Calculated properties

cubic HfSn3Se8 (hafnium tin selenide) (No. 221) / PET-OMAD-S (machine-learned potential) (remark: without LO-TO splitting) / highest zone-center phonon: 158 cm⁻¹
trigonal S1 Se1 Zn2 (No. 156), uniaxial [11-20] strain of +0.75% / PET-OMat-S (machine-learned potential) (remark: without LO-TO splitting) / highest zone-center phonon: 282 cm⁻¹
rhombohedral CaCN2 (calcium carbodiimide) (No. 166), biaxial ε∥ = +0.5%, (0001) plane / PBEsol (remark: without LO-TO splitting) / highest zone-center phonon: 2070 cm⁻¹; vs expt.: unstrained CaCN2 (R-3m): highest zone-centre phonon 2031 cm⁻¹ (powder, IR absorption)
ScInSiS (P3m1) / vdW-DF-cx (remark: without LO-TO splitting) / highest zone-center phonon: 321 cm⁻¹
cubic Rb2WO4 (dirubidium tungstate) (No. 227) / PET-OMat-S (machine-learned potential) (remark: without LO-TO splitting) / highest zone-center phonon: 868 cm⁻¹
zinc-blende SiGe, biaxial ε∥ = -0.75%, (001) plane / GFN1-xTB (tight binding) (remark: without LO-TO splitting) / highest zone-center phonon: 338 cm⁻¹; vs expt.: Si0.5Ge0.5 (diamond-type random alloy, Fd-3m): highest zone-centre phonon 490 cm⁻¹ (film, 300 K, Raman scattering)
In2NSb (P-4m2) / r²SCAN (remark: without LO-TO splitting) / highest zone-center phonon: 391 cm⁻¹
NaCl-type vanadium monohydride / r²SCAN (remark: without LO-TO splitting) / highest zone-center phonon: 1060 cm⁻¹
orthorhombic CaZn2Si2 (calcium zinc silicide) (No. 44) / PET-MAD-S 1.6 (machine-learned potential) (remark: without LO-TO splitting) / highest zone-center phonon: 356 cm⁻¹
hexagonal Ge1 Pd4 Si1 (No. 187) / SevenNet-0 (machine-learned potential) (remark: without LO-TO splitting) / highest zone-center phonon: 240 cm⁻¹
Co7Si4 (P-6m2) / MACE-MPA-0 (machine-learned potential) (remark: without LO-TO splitting) / highest zone-center phonon: 414 cm⁻¹
alpha-titanium (No. 194) / r²SCAN (remark: without LO-TO splitting) / highest zone-center phonon: 169 cm⁻¹